Calculated properties

CrV4Zr9 (P63/mmc, #194)
functional: PBE
cell volume per atom: 19.6 Å³ per atom

Mn (manganese) (Fm-3m, #225)
functional: PBEsol
cell volume per atom: 10.4 Å³ per atom
measured: Mn (I-43m): volume 12.20 Å³/atom (diffraction)

BaSnF6 (R-3), +0.75% biaxial strain in the (0001) plane
functional: PET-OMAD-S (machine-learned potential)
cell volume per atom: 14.8 Å³ per atom

TiMoAlC (P-3m1), +2% biaxial strain in the (0001) plane
functional: PBEsol
cell volume per atom: 13.6 Å³ per atom

Pb3ZrTi2O9 (Pm), -1.6% uniaxial strain along [001]
functional: PBEsol
cell volume per atom: 13.1 Å³ per atom

MgMnO2 (C2/m, #12)
functional: PET-OMat-S (machine-learned potential)
cell volume per atom: 10.6 Å³ per atom

CSb4Zr4 (I4/mmm, #139)
functional: PET-OMAD-S (machine-learned potential)
cell volume per atom: 29.9 Å³ per atom

CaIrO3 (Cmcm), at 16 GPa
functional: PET-OMat-S (machine-learned potential)
cell volume per atom: 10.7 Å³ per atom
measured: CaIrO3 (Cmcm) at ambient pressure: volume 11.30 Å³/atom (100 K, diffraction)

C3Nb2Ta (P-3m1, #164)
functional: PBE
cell volume per atom: 11.3 Å³ per atom

ordered Sn0.5Si0.5O2 (C2, #5), -1.5% uniaxial strain along [010]
functional: MACE-MPA-0 (machine-learned potential)
cell volume per atom: 18.6 Å³ per atom

MnCoP (P-62m)
functional: PBE
cell volume per atom: 11.3 Å³ per atom
measured: MnCoP (Pnma): volume 11.68 Å³/atom (diffraction)

ordered W0.25Mo0.75S2 (Pmm2, #25)
functional: GFN1-xTB (tight binding)
remark: doubtful: it relaxed to a cell whose proportions differ from the given one's by over 8%
cell volume per atom: 17.6 Å³ per atom

O9Pb3SnTi2 (Cm, #8)
functional: r2SCAN
cell volume per atom: 13.0 Å³ per atom

ordered MnS0.5Se0.5 (P-6m2, #187), +2% uniaxial strain along [1-100]
functional: SevenNet-l3i5 (machine-learned potential)
remark: doubtful: it relaxed to a cell whose proportions differ from the given one's by over 8%
cell volume per atom: 18.2 Å³ per atom

CoFe3Ni2 (P3m1, #156)
functional: EAM (force field)
cell volume per atom: 11.3 Å³ per atom

ordered Sn0.5Ge0.5 (Imm2, #44)
functional: revPBE
cell volume per atom: 31.5 Å³ per atom